Computed values

When In2O3 (R-3c) is measured, the formation enthalpy is -925.92 kJ/mol, or -1.9193 eV/atom (α, 298 K).
Q: What does r²SCAN give for corundum-type indium oxide (space group R-3c)?
A: The formation energy is -1.83 eV/atom.

Q: What does r2SCAN+D3(BJ) give for PtSSe (space group C2/m)?
A: The formation energy is -0.48 eV/atom.

Q: What does MS2 give for Mo3VGe8 (space group Immm) (remark: doubtful: it includes the strain energy of another functional's geometry)?
A: The formation energy is -0.26 eV/atom.

Task: estimate the r²SCAN result for NbTaC (space group Pmc21).
Answer: formation energy -0.68 eV/atom

Task: estimate the r²SCAN result for HgMg2Se2Te (space group Cmc21).
Answer: formation energy -0.97 eV/atom

Q: What does revTPSS give for SnGe2C3Si2 (space group P1) (remark: doubtful: it includes the strain energy of another functional's geometry)?
A: The formation energy is 0.31 eV/atom.

Q: What does SevenNet-l3i5 (machine-learned potential) give for ErLiS2 (space group R-3m)?
A: The formation energy is -1.87 eV/atom.

Q: What does r2SCAN+D3(BJ)-ATM give for PdBr3 (space group C2/m)?
A: The formation energy is -0.51 eV/atom.

Q: What does PET-OMat-S (machine-learned potential) give for MnFe5Sn2 (space group Amm2)?
A: The formation energy is 0.04 eV/atom.

Measurements on NiPt (P4/mmm) find a formation enthalpy of -19 kJ/mol (298 K, calorimetry).
Task: estimate the r2SCAN+rVV10 result for NiPt (space group P2/m) (remark: doubtful: it includes the strain energy of another functional's geometry).
Answer: formation energy -0.10 eV/atom

Task: estimate the PET-OMat-S (machine-learned potential) result for Al10As5P3Sb2 (space group Pm).
Answer: formation energy -0.20 eV/atom

Task: estimate the SevenNet-l3i5 (machine-learned potential) result for YSrO4 (space group C2/m).
Answer: formation energy -2.35 eV/atom

Task: estimate the PET-OMat-S (machine-learned potential) result for AlCoRhRu (space group P3m1).
Answer: formation energy -0.19 eV/atom

Task: estimate the r2SCAN+SOC result for Ag7CuRh (space group Imm2) (remark: doubtful: it includes the strain energy of another functional's geometry).
Answer: formation energy 0.11 eV/atom

Task: estimate the SevenNet-0 (machine-learned potential) result for Ta2TiNb12 (space group I4/m).
Answer: formation energy 0.00 eV/atom

Task: estimate the PBEsol result for NiZrGe (space group P63mc).
Answer: formation energy -0.85 eV/atom

Q: What does mBEEF give for Au2MnMg (space group P4/mmm) (remark: doubtful: it includes the strain energy of another functional's geometry)?
A: The formation energy is -0.56 eV/atom.

Q: What does PBEsol give for Cr2VNb5 (space group C2)?
A: The formation energy is 0.08 eV/atom.

Q: What does PBEsol give for Ni8Gd2SiGe (space group Immm)?
A: The formation energy is -0.58 eV/atom.

Q: What does TPSS give for Nb3Ta5C4 (space group Cm) (remark: doubtful: it includes the strain energy of another functional's geometry)?
A: The formation energy is -0.64 eV/atom.

Task: estimate the HSE06 result for BiIrSc (space group F-43m) (remark: doubtful: it includes the strain energy of another functional's geometry).
Answer: formation energy -0.78 eV/atom

Task: estimate the r2SCAN+SOC result for CuAgScY (space group P4mm) (remark: doubtful: it includes the strain energy of another functional's geometry).
Answer: formation energy -0.28 eV/atom

Task: estimate the PBEsol result for Pd3Pt4Fe2 (space group C2/m).
Answer: formation energy -0.15 eV/atom

Q: What does r²SCAN give for Ni10PtPdFe4 (space group P2/m)?
A: The formation energy is -0.14 eV/atom.